Simulation summary

[HSE06] Ag2CdSiS2Se2 in C2, -0.8% uniaxial strain along [010]: volume = 24.0 Å³/atom
[HSE06] Ti2ZnGa in No. 123, +2.4% equibiaxial strain in (001): density of states within about 0.2 eV of the Fermi energy = 0.476 states/eV per atom
[SCAN] SnMoSe4 in Cm, at 8 GPa: density of states within about 0.2 eV of the Fermi energy = 0.333 states/eV per atom
[LDA] MoBr4 in C2/m, +1.6% uniaxial strain along [001]: total magnetic moment per atom = 0.04 Bohr magnetons per atom
[HSE06+D3] NOClF4 in No. 108, P = 1 GPa: calculated lowest direct bandgap = 3.743 eV
[SCAN] HfZrAg in No. 129 (remark: doubtful: it includes the strain energy of another functional's geometry): formation energy from the elements = -0.15 eV per atom
[r²SCAN] Hf2TiN in No. 65: formation energy from the elements = -0.90 eV per atom
[WC] HfReIr2Co2Al2 in No. 115 (remark: doubtful: the smearing may have much effect on the result): maximum local spin moment = 0.000 Bohr magnetons
[OFR2] ordered Ta2Al0.5Ga0.5 in No. 65: power reflection coefficient at 589 nm = 53.15 %, real refractive index (589 nm) = 3.622, 589 nm extinction coefficient = 3.092, real refractive index (193 nm) = 1.741, 193 nm extinction coefficient = 2.413
[rVV10] 1T-NbSe2 in P-3m1, -1.2% uniaxial strain along [11-20]: density of states within about 0.2 eV of the Fermi energy = 0.622 states/eV per atom, average vF = 4.450 10⁵ m/s, energy relative to the unstrained structure = 1.040 meV/atom, axial stress under uniaxial loading (tensile positive) = -1.334 GPa
[r²SCAN] SrPd6Bi in No. 65, in the CaPd6Bi lattice: calculated band gap Eg = 0.00 eV
[BEEF-vdW] AuSnBi in No. 107: formation energy from the elements = 0.00 eV per atom
[r²SCAN] Ba4Sn2Sb5 in P2/m, on the lattice of Ba4Sn2Bi5: density of states within about 0.4 eV of the Fermi energy = 0.424 states/eV per atom
[r²SCAN] Mg6CdAl in No. 123: volume = 21.0 Å³/atom
[ωB97X] Rb5CuBiAs in No. 160: calculated band gap Eg = 4.45 eV
[GFN1-xTB (tight binding)] Bi8Te3 in No. 166, P = 4 GPa: volume = 30.8 Å³/atom
[GGA-PBEsol] SnHg2Zn3Te6 in No. 5: volume = 25.5 Å³/atom
[PET-OMAD-S+D3(BJ) (machine-learned potential)] γ-gallium selenide in No. 160, P = 3 GPa: volume = 21.4 Å³/atom; vs observed: GaSe (P63/mmc) at ambient pressure: volume 24.24 Å³/atom (diffraction)
[GGA-PBEsol] NiCoSi4 in No. 166: volume = 12.7 Å³/atom
[PET-MAD-S 1.6 (machine-learned potential)] MgZrPd2 in No. 194: volume = 17.8 Å³/atom
[r²SCAN] anatase HfO2 in I41/amd (remark: doubtful): energy relative to the fluorite phase = -53.95 meV/atom
[r²SCAN] ordered Mg0.25Hg0.75S0.625Se0.375 in No. 156: lattice parameter along the a axis = 4.225 angstrom, unit-cell edge length c = 27.45 angstrom, density ρ = 6.454 g cm⁻³, average nearest-neighbor distance ⟨dNN⟩ = 2.551 angstrom
[MACE-MPA-0 (machine-learned potential)] NbCu2 in No. 139: volume = 14.1 Å³/atom
[PET-MAD-S 1.6 (machine-learned potential)] Hf3GeC2 in No. 194: volume = 14.7 Å³/atom